Simulation summary

When Sr7Cu16VO24 in P1 is calculated with r2SCAN+U, the formation energy is -1.52 eV/atom.

We ran RPBE on a (001)-oriented surface of GdCd₂Sn in No. 123 and found that its adsorption energy of H by RPBE is 0.11 eV, its adsorption energy of Cl by RPBE is -1.92 eV and its adsorption energy of H less that of Cl by RPBE is 2.03 eV.

In experiments on MnNiSi (Pnma), the net moment is 0.873 μB/atom. We ran r2SCAN on TiNiSi-type MnNiSi and found that its net magnetic moment is 1.02 μB/atom.

We ran r2SCAN on Hg3OCl4 in P213 and found that its net magnetic moment is 0.00 μB/atom.

When Ca6Si2O in P21/c is calculated with r2SCAN, the formation energy is -1.02 eV/atom.

We ran r2SCAN+U on Co₃Cr₄(PO₄)₆ in No. 2 and found that its theoretical band gap is 2.77 eV.

When the (001) surface of Sc9As5O5 in P4/n is calculated with r2SCAN (remark: on the O side of (001), next to Sc), the barrier to splitting adsorbed NH3 in r2SCAN is 1.06 eV, the barrier to splitting gaseous NH3 in r2SCAN is 0.32 eV, the energy of NH3's fragments side by side in r2SCAN is -2.18 eV and the transition-state energy for splitting NH3 in r2SCAN is 0.324 eV.

Measurements on Sn2P2S6 (monoclinic, second modification) find a density of 3.56 g/cm³. We ran r2SCAN on Sn2P2S6 in P21/c and found that its density is 3.41 g/cm³, its energy above competing phases is 6 meV/atom and its cohesive energy is 3.49 eV/atom.

We ran r2SCAN+rVV10 on Ga₃Mo(NO₂)₄(NO₃)₁₆ in No. 1 and found that its bulk modulus is 15 GPa.

We ran r2SCAN on Fe11Co5 in P4/mmm and found that its elongation of the equilibrium shape is 1, its flatness of the equilibrium shape is 1, its mean surface energy of the equilibrium shape is 2.774 J/m², its formation energy of a 5 nm particle is 0.091 eV per atom and its sphericity of the equilibrium shape is 0.97.

Measurements on AlSb (F-43m) find a formation enthalpy of -50.4 kJ/mol. We ran HSEsol on zinc-blende AlSb and found that its formation energy is -0.26 eV/atom.

When MgHgO2 in R-3m is calculated with HSE06 (on a learned potential's structures, which DFT didn't relax again where its forces were small, with any size correction from that potential's own relaxations, and in HSE06's lattice), the migration barrier for interstitial Cu along the easiest path, by HSE06 is 0.783 eV.

We ran HSE06 with independent particles on GdVO4 in I41/a (wavelength: 589) and found that its absorption coefficient at 589 nm on HSE06's bands is 0 per μm, its electronic permittivity by independent particles on HSE06's bands is 4.53 and its Abbe number on HSE06's bands is 26.3.

We ran r2SCAN on a (001)-oriented surface of Rh₃SnB in No. 127 and found that its surface energy is 1.66 J/m2.

We ran r2SCAN on Sc₂CuSi in No. 11 and found that its formation energy is -0.51 eV/atom.

When copper at an interstitial site in Sc₄C₃ in No. 220 is calculated with r2SCAN (remark: may include the filling of a band, with the framework broken), the binding energy of one added Cu atom is -3.91 eV.